Simulation summary

Ge1 Pd6 Si5 (P4mm) by SevenNet-l3i5 (machine-learned potential) -> lowest optical phonon at the zone centre (negative if imaginary) 30.47 cm⁻¹
Re1 W1 (Cmmm), (100) plane strained biaxially by +2% by SevenNet-l3i5 (machine-learned potential) (remark: without LO-TO splitting) -> top optical phonon 209 cm⁻¹
Ge1 Mg4 Si1 (R-3m) by LDA -> volume 21.0 Å³ per atom
TaB2 (P63/mmc) by MACE-MPA-0 (machine-learned potential) -> bulk modulus 338 GPa [experiment: TaB2 (AlB2-type hexagonal, P6/mmm): bulk modulus = 336.3 GPa (powder, equation of state from high-pressure X-ray diffraction)]